Computed values

[optB88-vdW] orthorhombic AuGa(001) surface (space group No. 62), slab thickness = 12.9 Å: workfunction = 4.51 eV
[PBE] orthorhombic Ta3CN2(010) surface (space group No. 40), slab thickness = 13.6 Å: workfunction = 4.62 eV
[PBE] ordered Bi2S1.5Te1.5, As_{S} defect (3-fold site) in a sheet, 1-in-6 replacement (remark: doubtful): workfunction = 5.68 eV
[r2SCAN] tetragonal CaMnBi2(100) surface (space group No. 129), slab thickness = 4.5 Å (remark: not the ground state): workfunction = 3.78 eV
[LDA] rhombohedral InCu3O2(0001) surface (space group No. 166), slab thickness = 9.7 Å: workfunction = 5.01 eV
[PBE] Mg2Zn (space group C2/c), (110) surface, 8.6 Å film: workfunction = 3.53 eV
[PBEsol] ordered ZrS1.5Te0.5, ultrathin sheet (remark: doubtful): workfunction = 5.12 eV
[PBEsol] orthorhombic HfPdSi(010) surface (space group No. 62), slab thickness = 5.8 Å: workfunction = 4.43 eV
[PBE] Ti3Co2NiSi3 (space group Amm2), (110) surface, 6.9 Å film: workfunction = 4.20 eV
[LDA] hcp Fe(0001) surface (space group No. 194), slab thickness = 5.7 Å (remark: doubtful): workfunction = 5.48 eV; vs experimental value: Fe (α, Im-3m): work function = 4.5 eV (polycrystal, Richardson value with fitted prefactor, thermionic emission)
[LAK] monoclinic Sc2BiSbSe4Te2 (space group No. 8), ultrathin sheet, 2-layer (remark: doubtful): workfunction = 2.93 eV
[PBEsol] Hf2Ge, (101) thin film, ~8 Å thick, outermost Hf replaced by Li: workfunction = 3.81 eV
[PBE] rock-salt LaP(001) surface, slab thickness = 18.1 Å: workfunction = 3.73 eV
[HSEsol] CrNbS4, sheet (remark: doubtful: this k-mesh is coarse for a metal): workfunction = 6.15 eV
[PBE] Co2NiSi6 (space group I4/mmm), (100) surface, 5.7 Å film: workfunction = 4.86 eV
[rev-vdW-DF2] tetragonal LaIrGe3(100) surface (space group No. 107), slab thickness = 4.5 Å: workfunction = 4.24 eV
[optB86b-vdW] B19 WIr(001) surface, slab thickness = 4.9 Å: workfunction = 5.34 eV
[WC] 1T-NiTe2(10-10) surface, slab thickness = 16.6 Å: workfunction = 4.75 eV; vs experimental value: NiTe2 (P-3m1): work function = 4.5 eV (single crystal, (0001) face, 300 K, low-energy cutoff in two-photon photoemission)
[PBEsol] cubic In(001) surface (space group No. 220), slab thickness = 9.0 Å: workfunction = 3.91 eV; vs experimental value: In (I4/mmm): work function = 4.09 eV (polycrystal, photoelectric effect)
[LDA] LaCoSi, (100) film, about 8 Å thick (on the ordered crystal's own axes), with Sn for the outermost Si: workfunction = 3.49 eV
[PBEsol] tetragonal TaRuN(100) surface (space group No. 129), slab thickness = 6.0 Å: workfunction = 3.95 eV
[PBEsol] TiC, (001) thin film, ~13 Å thick: workfunction = 4.60 eV
[revPBE] CoNiSi2 (space group P21), (001) surface, 4.4 Å film: workfunction = 4.52 eV
[PBEsol] trigonal AuCuSnBi(11-20) surface (space group No. 156), slab thickness = 6.7 Å: workfunction = 4.53 eV